We ran revPBE on RbAu3Se2 in P-3m1 (+1.2% equibiaxial strain in (0001)) and found that its directional harmonic mean hole mass ⟨1/mh*⟩⁻¹ is 0.624 m0, its strain energy per atom is 0.575 meV per atom and its ⟨σ∥⟩ (tension positive) is 0.251 GPa. We ran DFT-LDA on Sr2TiCoO6 in P4/mmm (+1.5% uniaxial strain along [001]) and found that its electronic DOS in a window of about ±0.2 eV centered on the Fermi energy is 0.461 states/eV per atom and its spin polarization around the Fermi energy is -88.14 %. We ran PBEsol+SOC on AgIn in P4/mmm (initial space group P4/mmm) and found that its electronic DOS in a window of about ±0.2 eV centered on the Fermi energy is 0.334 states/eV per atom and its mean Fermi speed is 12.29 10⁵ m/s. We ran DFT (PBE) on Cu2Cd3P10 in R3m (-1% uniaxial deformation along [1-100]) and found that its strain energy per atom is 0.736 meV per atom and its uniaxial stress σ (positive in tension) is -1.181 GPa. We ran DFT (PBE) on V2W2SSe7 in P3m1 (at the lattice parameters of Nb2W2SSe7) and found that its electronic DOS in a window of about ±0.4 eV centered on the Fermi energy is 0.227 states/eV per atom, its spin polarization around the Fermi energy is -22.49 % and its largest local spin magnetic moment μ_spin is 1.159 μ_B. When MgCd2ZnTe4 in Cm is calculated with DFT (PBE) (remark: without LO-TO splitting), the highest Γ-point phonon frequency is 253 cm^-1. When ScInN2 in P4/mmm (external pressure of 1.5 GPa) is calculated with SevenNet-0 (machine-learned potential), the lowest optical phonon frequency at Γ (imaginary shown as negative) is 153.1 cm^-1. We ran rSCAN on Cd4ZnSe5 in I-4m2 and found that its theoretical lowest direct band-gap energy E_dir is 1.072 eV. We ran PET-OMAD-S+D3(BJ) (machine-learned potential) on WMo2Si6 in C222 and found that its mean atomic volume is 12.8 Å³ per atom. When HfTi2O6 in C222 is calculated with DFT (PBE), the enthalpy of formation is -3.12 eV per atom. When MgHg4S5 in I-4 (-1.5% uniaxial strain along [110]) is calculated with HSE06 hybrid DFT, the theoretical bandgap energy is 1.12 eV. We ran DFT-LDA on rhombohedral GeTe (uniaxial ε_[11-20] = +1.5%, ε⊥ = 0) and found that its theoretical lowest direct band-gap energy E_dir is 0.586 eV. As measured, unstrained CuCl (P63mc) has a volume of 21.25 Å³/atom (diffraction). We ran DFT (PBEsol) on β-CuCl (-1.5% equibiaxial strain in (0001)) and found that its mean atomic volume is 18.3 Å³ per atom. When CrWN2 in P-6m2 (-1.5% equibiaxial strain in (0001)) is calculated with PET-OMat-S (machine-learned potential), the mean atomic volume is 9.3 Å³ per atom. We ran DFT (PBE) on GeSe2O6 in P21/c and found that its enthalpy of formation is -0.99 eV per atom. When 211 MAX phase Zr2AlC (-2% equibiaxial strain in (0001)) is calculated with DFT-LDA, the electronic DOS in a window of about ±0.2 eV centered on the Fermi energy is 0.369 states/eV per atom. We ran DFT (PBEsol) on orthorhombic PVO4 in Cmcm (-1.5% equibiaxial strain in (001)) and found that its magnetic moment is 0.33 Bohr magnetons per atom. We ran GLLB-SC on Hf2Si3C5 in P3m1 and found that its theoretical lowest direct band-gap energy E_dir is 2.351 eV. When TaW3Mo2 in Cm (-2% uniaxial strain along [010]) is calculated with r2SCAN meta-GGA, the cell length a is 9.618 angstrom, the lattice constant b is 4.423 angstrom, the lattice constant c is 5.545 angstrom, the volumetric mass density is 15.95 g/cm3, the ⟨dNN⟩ is 2.721 angstrom and the minimum first-shell coordination distance d_min of Mo is 2.723 angstrom. When GeSi3 in P3m1 is calculated with DFT-LDA, the theoretical bandgap energy is 0.26 eV. We ran PBE+U on Sr3FeGe5O14 in C2 and found that its magnetic moment is 0.17 Bohr magnetons per atom. Experimentally, PbZrO3 (Pbam) has a volume of 14.25 Å³/atom (300 K, diffraction). When cubic PbZrO3 is calculated with DFT (PBE), the mean atomic volume is 14.7 Å³ per atom. When a 2D sheet of CdCl2 is calculated with WC, the electron band mass is 0.49 m0. We ran MACE-MPA-0 (machine-learned potential) on MgLa4P4O in P-43m (remark: without LO-TO splitting) and found that its highest Γ-point phonon frequency is 396 cm^-1. When Co2AlPb2 in P-3m1 (+2% equibiaxial strain in (0001)) is calculated with r2SCAN meta-GGA, the electronic DOS in a window of about ±0.2 eV centered on the Fermi energy is 0.773 states/eV per atom. Experiment gives BaZrO3 (Pm-3m) a band gap of 5.3 eV (cubic perovskite). When cubic BaZrO3 in Pm-3m is calculated with GW (G0W0 from PBEsol), the theoretical bandgap energy is 4.77 eV. We ran DFT (PBE) on Sr2ZrPbO6 in P4/mmm (remark: doubtful) and found that its directional harmonic mean hole mass ⟨1/mh*⟩⁻¹ is 1.248 m0. In experiments on unstrained BaTiO3 (tetragonal perovskite, P4mm), the highest zone-centre phonon is 520 cm⁻¹ (powder, 300 K, Raman spectroscopy). When tetragonal BaTiO3 in P4mm (+1.6% biaxial strain in the (100) plane) is calculated with PBE+U (remark: without LO-TO splitting), the highest Γ-point phonon frequency is 466 cm^-1. When Sc3Ta3Al2N2 in Amm2 is calculated with DFT (PBE), the electronic DOS in a window of about ±0.2 eV centered on the Fermi energy is 0.553 states/eV per atom. We ran DFT (PBE) on ZnGeO3 in C2/c and found that its mean atomic volume is 12.6 Å³ per atom. We ran r2SCAN meta-GGA on GaSnAs2 in R-3m (external pressure of 7.5 GPa) and found that its cell length a is 3.812 angstrom, its lattice constant c is 18.66 angstrom, its volumetric mass density is 7.178 g/cm3, its ⟨dNN⟩ is 2.659 angstrom and its ⟨dNN⟩ (As site, 6-fold coordination) is 2.697 angstrom. As measured, ZnO (P63mc) has a volume of 11.90 Å³/atom (298 K, diffraction). We ran DFT (PBEsol) on wurtzite ZnO in P63mc and found that its mean atomic volume is 11.8 Å³ per atom.